DFT results

Q: What does GFN1-xTB (tight binding) give for In₂GaP₃ (P3m1)?
A: The cell volume per atom is 24.9 Å^3/atom.

Q: What does PBE give for LiAgGeS₃ (P2₁) ((001) biaxial strain, ε = +2%)?
A: The E_strained − E_unstrained is 3.404 meV per atom and the average in-plane stress (tensile positive) is 1.253 GPa.

Task: estimate the PET-OMat-S (machine-learned potential) result for cubic spinel CuRh₂O₄ (-0.75% axial strain in the [110] direction).
Answer: cell volume per atom 11.3 Å^3/atom
Measurements on unstrained CuRh2O4 (I41/amd) find a volume of 10.76 Å³/atom (295 K, diffraction).

Task: estimate the PBE result for a two-dimensional crystal of GeSe (remark: doubtful).
Answer: ionisation energy 5.60 eV

Q: What does PBE+rVV10L give for Cu (Fd-3m)?
A: The density of states within about 0.2 eV of the Fermi energy is 0.328 states/eV per atom.

Task: estimate the PBE result for Ni3AuAg2 (P-3m1).
Answer: c-axis resistivity scaling figure of merit (ρ0λ) 8.703 10⁻¹⁶ Ω m²

Q: What does WC give for MgZnSeTe (Pmm2) ((001) biaxial strain, ε = +1%)?
A: The computed minimum direct band gap is 1.318 eV.

Q: What does r²SCAN give for RhCo (P-6m2)?
A: The total DOS at the Fermi energy is 0.713 states/eV per atom, the mean Fermi velocity ⟨vF⟩ is 4.905 10⁵ m/s, the spin polarisation in the vicinity of the Fermi level is -50.53 % and the largest single-site spin moment (m_max) is 2.179 μB.